Q: What does PBEsol give for GeCSi4 in P-1, No. 2?
A: The lattice constant a is 6.231 angstrom, the unit-cell parameter b is 6.235 angstrom, the cell length c is 6.248 angstrom, the crystal density is 3.270 g/cm3, the ⟨d_NN⟩ is 1.993 angstrom and the minimum atomic pair distance r_min is 1.910 angstrom.

Task: estimate the r2SCAN result for Zn2SnGeN4 in Pc.
Answer: effective mass of electrons 0.14 m₀

Task: estimate the r2SCAN result for neutral antisite silicon on the tin sublattice (Si_Sn) in ordered Si0.5Ge0.4Sn0.1 in Imm2, No. 44 (50-atom cell).
Answer: average outward displacement of the defect's nearest neighbors -0.177 angstrom and maximum host-atom displacement 0.180 angstrom

Task: estimate the PET-OMat-S (machine-learned potential) result for CaMoS2Cl in I-4m2, No. 119.
Answer: ΔH_f -1.13 eV/atom

Q: What does PET-MAD-S 1.6 (machine-learned potential) give for Fe in Fm-3m, No. 225?
A: The cell volume per atom is 9.8 Å^3/atom.
In the lab, it shows a volume of 11.58 Å³/atom (diffraction).

Task: estimate the PBE0@PBE result for a 2D sheet of alpha-PtO2 in P-3m1, No. 164 (2 layers).
Answer: calculated band gap 3.77 eV
As measured, PtO2 (P-3m1) has a band gap of 1.8 eV (nanostructure, quoted from Jin et al.).

Q: What does PBEsol give for a (0001) film of Li5In4 (about 9 Å thick ({111} on the underlying cubic axes), with Zn for the outermost Li) (remark: doubtful)?
A: The average DOS within approximately ±0.2 eV of the Fermi level is 0.312 states/eV per atom.

Task: estimate the SevenNet-0 (machine-learned potential) result for the (0001) surface of hcp Ni in P63/mmc (4.1 Å film).
Answer: surface formation energy 1.88 J m-2
Experiment gives Ni (fcc, Fm-3m) a mean surface energy of 2.27 J/m² (best value, extrapolated to 0 K).

Q: What does PBE give for ordered Ga0.5Al0.5As in Cm, No. 8?
A: The lattice constant a is 7.021 angstrom, the unit-cell parameter b is 4.059 angstrom, the cell length c is 7.019 angstrom, the crystal density is 4.338 g/cm3, the ⟨d_NN⟩ is 2.481 angstrom and the mean nearest-neighbour (NN) distance of arsenic for a coordination number of 4 is 2.484 angstrom.

Q: What does rSCAN give for antimony incorporated on the indium sublattice (Sb_In) in LaIn3 in Pm-3m, No. 221 (16.7% Sb)?
A: The average DOS within approximately ±0.4 eV of the Fermi level is 0.522 states/eV per atom.

Task: estimate the PBE+D3(BJ) result for selenium incorporated on the sulfur sublattice (Se_S) in demicheleite-(I) (BiSI) (1 in 8).
Answer: substitutional energy 0.23 eV

Task: estimate the rev-vdW-DF2 result for a sheet of NbSe2 in P63/mmc (2 layers) (remark: doubtful).
Answer: work function 5.75 eV

Task: estimate the r2SCAN+rVV10 result for a neutral vacant tungsten site (Va_W) in ω-WB2 (48-atom cell).
Answer: average DOS within approximately ±0.4 eV of the Fermi level 0.254 states/eV per atom

Q: What does PBE give for a (100)-oriented CaNi2As2 surface in I4/mmm, No. 139 (6.2 Å film)?
A: The average DOS within approximately ±0.2 eV of the Fermi level is 0.575 states/eV per atom.

Q: What does LDA give for 2H-WS2?
A: The cell volume per atom is 17.2 Å^3/atom.
Measurements on it find a volume of 17.68 Å³/atom (diffraction).

Task: estimate the r2SCAN result for a neutral vacant nitrogen site (Va_N) (next to 3 Al and 3 Y) in YInAlN3 in P3m1, No. 156 (24-atom cell).
Answer: calculated widest DOS gap near the Fermi level E_F 0.601 eV and calculated electronic gap between occupied and empty levels 0.000 eV